crystal & symmetry & case & method & remark & result & observed \\
\hline
Al4HfZrC5 (aluminum hafnium zirconium carbide) & R3m & - & RPBE & doubtful: it includes the strain energy of another functional's geometry & formation energy per atom -0.43 eV atom⁻¹ & - \\
B4 Fe5 Mn5 Si2 & Cm & - & PET-OMat-S (machine-learned potential) & - & softest optical mode frequency at q = 0 (negative if unstable) 169.8 cm⁻¹ & - \\
Al5 As1 Sb4 & R3m & - & GGA-PBEsol & - & theoretical lowest direct bandgap 0.392 eV & - \\
B2 cobalt monosilicide & - & - & GGA-PBEsol & - & ρ_calc 6.921 g/cm³; average nearest-neighbor distance 2.385 Å; lattice constant a 2.754 Å; minimum nearest-neighbour distance for Co 2.385 Å & CoSi (B20, P213): density 6.5 g/cm³ \\
Bi5SbSeTe8 & - & sheet, -2% biaxial strain in its plane & HSE06@PBE & - & theoretical lowest direct bandgap 1.563 eV & - \\
Mg2RuO4 & Cmce & - & GGA-PBEsol & - & ρ_calc 4.657 g/cm³; average nearest-neighbor distance 1.934 Å; lattice constant a 11.16 Å; lattice parameter b 5.225 Å; unit-cell parameter c 5.225 Å; average distance from the Mg site to its 7 nearest neighbors 2.371 Å & - \\
rock-salt YS & Fm-3m & - & AM05 & - & cell volume per atom 20.4 A^3/atom & volume 20.65 Å³/atom (diffraction) \\
V3Ga (vanadium-gallium) & Cmmm & - & LAK & - & cell volume per atom 14.2 A^3/atom & - \\
rhombohedral perovskite potassium metaniobate & - & (0001) biaxial strain, ε = +1% & LDA & - & average electron effective mass 0.57 m_e & - \\
Ni-Ti compound NiTi & P4/mmm & - & GGA-PBE & - & near-Fermi-level density of states (DOS, window half-width ≈ 0.2 eV) 1.397 states/eV per atom; average Fermi velocity 3.202 10⁵ m/s; relative energy E_rel vs. the CsCl-type polymorph 18.28 meV per atom & - \\
S2 Se2 V1 W1 & P3m1 & (0001) biaxial strain, ε = +2.4% & LDA & - & near-Fermi-level density of states (DOS, window half-width ≈ 0.2 eV) 0.446 states/eV per atom; spin polarisation near the Fermi level -31.85 %; maximum spin magnetic moment on a single atom 0.496 μB & - \\
As1 Nb1 P1 Ta1 & Imm2 & uniaxial strain ∥ [100]: -1% & PW91 & - & near-Fermi-level density of states (DOS, window half-width ≈ 0.2 eV) 0.152 states/eV per atom; average Fermi velocity 3.368 10⁵ m/s & - \\
C5 Pb1 Si4 & R3m & (0001) biaxial strain, ε = +2.4% & PET-MAD-S 1.6 (machine-learned potential) & - & cell volume per atom 12.3 A^3/atom & - \\
C2 Ge1 Si3 & P3m1 & 1.5 GPa & GGA-PBEsol & - & near-Fermi-level density of states (DOS, window half-width ≈ 0.4 eV) 0.185 states/eV per atom & - \\
Au1 Nb1 O7 Se2 & Cmcm & - & LDA+U & - & cell volume per atom 13.0 A^3/atom & - \\
FeV2NbO8 & C2/m & - & PET-OMat-S (machine-learned potential) & not the ground state & bulk modulus B0 202 GPa & - \\
Pb3SnO4 & Pm & +2% biaxial strain in the (001) plane & rev-vdW-DF2 & - & d_max from O to its first coordination shell 2.514 Å; strain perpendicular to the (001) plane -1.011 % & - \\
MoRu9 & P-6m2 & -0.5% biaxial strain in the (0001) plane & GGA-PBE & - & near-Fermi-level density of states (DOS, window half-width ≈ 0.2 eV) 0.855 states/eV per atom & - \\
Cr-Pt-Pd-Ni compound CrPtPdNi & Cmmm & - & PET-OMat-S (machine-learned potential) & - & cell volume per atom 13.4 A^3/atom & - \\
Pt-Pd-Au-Cd compound PtPdAuCd & P2/m & (001) biaxial strain, ε = +3% & PET-OMat-S (machine-learned potential) & - & cell volume per atom 17.6 A^3/atom & - \\
beta-hafnium metal & - & - & r²SCAN & - & near-Fermi-level density of states (DOS, window half-width ≈ 0.2 eV) 1.857 states/eV per atom; average Fermi velocity 3.915 10⁵ m/s & - \\
corundum-type chromium sesquioxide & - & - & r²SCAN & - & lattice constant a 4.955 Å; unit-cell parameter c 13.66 Å; ρ_calc 5.213 g/cm³; average nearest-neighbor distance 1.966 Å; shortest O–X distance (X in the first shell) 1.966 Å; d_max from O to its first coordination shell 2.018 Å & a = 4.958 Å (corundum, 298 K), density 5.21 g/cm³ (eskolaite, 298 K) \\
CdPTe3 & C2/m & - & HSE & - & theoretical lowest direct bandgap 1.263 eV & - \\
In2GaAl3N6 (indium gallium aluminum nitride) & P3m1 & 2.5 GPa & PET-MAD-S 1.6 (machine-learned potential) & - & cell volume per atom 12.1 A^3/atom & - \\